First-principles data

lead zirconium titanium oxide Pb3ZrTi2O9 (Cmmm, No. 65), under 6 GPa
functional: LAK
theoretical minimum direct energy gap: 2.717 eV

niobium molybdenum platinum silicide NbMo2Pt2Si6 (Cm, No. 8)
functional: r²SCAN+SOC
near-Fermi-level density of states (DOS, window half-width ≈ 0.4 eV): 0.466 states/eV per atom

Hf-Co-Al compound Hf2CoAl3 (P63/mmc, No. 194)
functional: PBEsol
bulk modulus B0: 140 GPa

copper nickel oxide CuNiO2 (Pmmm, No. 47), -0.5% [010] uniaxial strain
functional: HSE06
near-Fermi-level density of states (DOS, window half-width ≈ 0.4 eV): 0.202 states/eV per atom

Y-Ir-Sn compound Y3Ir3Sn (Cmcm, No. 63)
functional: PBEsol
remark: without LO-TO splitting
maximum zone-center phonon frequency (no LO-TO splitting): 204 1/cm

C8H6S2 (P21/c, No. 14)
functional: TPSSh
theoretical minimum direct energy gap: 3.323 eV

Nb2Sn3S3Se7 (P3m1, No. 156)
functional: MS-B86bl
near-Fermi-level density of states (DOS, window half-width ≈ 0.4 eV): 0.304 states/eV per atom

copper indium antimonide Cu2In3Sb2 (C2/m, No. 12)
functional: r2SCAN
density: 7.598 g cm⁻³
avg. NN distance rNN: 2.761 Å
unit-cell parameter a: 13.68 Å
unit-cell parameter b: 3.289 Å
unit cell dimension c: 6.947 Å
lattice parameter β (conventional cell): 90.62 degrees

CuAlSiTe4 (I-4), -3% biaxial strain in the (001) plane, other dimensions held
functional: PBEsol
E(ε) − E(0): 12.94 meV atom⁻¹
average in-plane stress (tensile positive): -2.578 GPa

strontium lead oxide Sr2PbO4 (I4/mmm, No. 139)
functional: HSE06
density: 6.563 g cm⁻³
avg. NN distance rNN: 2.188 Å
unit-cell parameter a: 4.233 Å
unit cell dimension c: 12.61 Å
⟨dNN⟩ (Pb site, 6-fold coordination): 2.120 Å

ordered Al0.6Ga0.4N (I-4m2, No. 119)
functional: r2SCAN
single-crystal elastic constant C13: 160.3 GPa
single-crystal elastic constant C33: 294.2 GPa
single-crystal elastic constant C44: 177.5 GPa
Poisson's ratio (Hill): 0.252
theoretical Vickers hardness (Hv, empirical model): 18.54 GPa
longitudinal wave velocity of the polycrystalline aggregate: 9.108 km/s

titanium iron nitride TiFeN (P4/nmm, No. 129)
functional: HSE06
remark: without LO-TO splitting
maximum zone-center phonon frequency (no LO-TO splitting): 600 1/cm

SrFe2O4 (Imma)
functional: SevenNet-l3i5 (machine-learned potential)
remark: without LO-TO splitting
maximum zone-center phonon frequency (no LO-TO splitting): 643 1/cm

C4F12O5Sb2 (C2/c, No. 15), under 1 GPa
functional: r²SCAN+D3(BJ)
d_max from C to its first coordination shell: 1.340 Å
relative change in volume ΔV/V0: -7.250 %

La-Pt-Al compound LaPtAl (C2/m, No. 12)
functional: HSE06
theoretical band gap: 0.00 eV

MgHCl (P63/mmc, No. 194), +0.75% (11-20) biaxial strain
functional: r2SCAN
electron effective mass m*: 0.43 m0

tin lead silicide Sn2Pb7Si (Cm, No. 8)
functional: r2SCAN
mean atomic volume: 38.0 Å³ per atom

Y-Pd-Al compound YPd2Al3 (P6/mmm, No. 191)
functional: PBEsol
density: 6.162 g cm⁻³
avg. NN distance rNN: 2.678 Å
unit-cell parameter a: 5.335 Å
unit cell dimension c: 4.184 Å
⟨dNN⟩ (Y site, 18-fold coordination): 3.287 Å

Sc-Ni-Zn compound Sc3NiZn2 (P-3m1, No. 164)
functional: RPA@r²SCAN
formation energy: -0.39 eV atom⁻¹

HfV3S5Te3 (P3m1)
functional: r²SCAN+D3(BJ)
density: 5.727 g cm⁻³
avg. NN distance rNN: 2.497 Å
unit-cell parameter a: 3.377 Å
unit cell dimension c: 25.67 Å
⟨dNN⟩ (Hf site, 3-fold coordination): 2.467 Å

Bi2SO5 (P1, No. 1)
functional: vdW-DF-cx
mean atomic volume: 13.7 Å³ per atom

tantalum chromium aluminum carbide TaCr2AlC2 (P63/mmc, No. 194)
functional: r²SCAN+rVV10
theoretical band gap: 0.00 eV

PbRuO3 (P21/m), at 2 GPa
functional: rVV10
theoretical minimum direct energy gap: 0.368 eV

AsCl5 (C2/m, No. 12)
functional: r²SCAN+D3(BJ)
electron effective mass m*: 0.52 m0

Ir-Co-Cu-Al compound IrCoCu2Al6 (P-3m1, No. 164), P-3m1 ordering, 33% unlike pairs
functional: r2SCAN
formation energy: -0.52 eV atom⁻¹

UPSe (P4/nmm), +1.6% uniaxial strain along [001]
functional: r2SCAN
mean atomic volume: 21.8 Å³ per atom
observed: unstrained UPSe (P4/nmm): volume = 21.30 Å³/atom (diffraction)

ScSnIO6 (P312, No. 149)
functional: MACE-MPA-0 (machine-learned potential)
single-crystal elastic constant C44: 78.95 GPa
Poisson's ratio (Hill): 0.311
longitudinal wave velocity of the polycrystalline aggregate: 6.416 km/s
S-wave velocity of the polycrystalline material: 3.360 km/s
ΘD (elastic): 479.1 K

Sn2H7N3O2 (P-1, No. 2)
functional: rVV10
mean atomic volume: 11.9 Å³ per atom

Cs2NiGe2O6 (C2221, No. 20)
functional: r2SCAN
maximum atom-resolved spin moment: 1.650 Bohr magnetons

Sr-Ni-Pd-In compound Sr4Ni3PdIn4 (Pm, No. 6)
functional: r2SCAN
near-Fermi-level density of states (DOS, window half-width ≈ 0.4 eV): 0.612 states/eV per atom

thortveitite-type Sc2Ge2O7, under 12 GPa
functional: rigid-ion Morse (force field)
mean atomic volume: 11.8 Å³ per atom

WMoS4 (P-6m2), P-6m2 order with 50% unlike pairs
functional: LDA
theoretical band gap: 0.92 eV
observed: WMoS4 (alloy, P63/mmc): band gap = 1.4 eV (photoluminescence at ambient conditions)